Simulation summary

We ran HSE06 on Ca1 Sb2 Zn2 (P-3m1, no. 164) and found that its calculated band gap is 0.5 eV. As measured, Ca1 Sb2 Zn2 (P-3m1) has a band gap of 0.26 eV (polycrystal, thermal gap from the Seebeck maximum).
We ran G0W0 with spin-orbit coupling on Hf1 K4 Se4 (P4_2/nmc, no. 137) and found that its calculated band gap is 4.6 eV.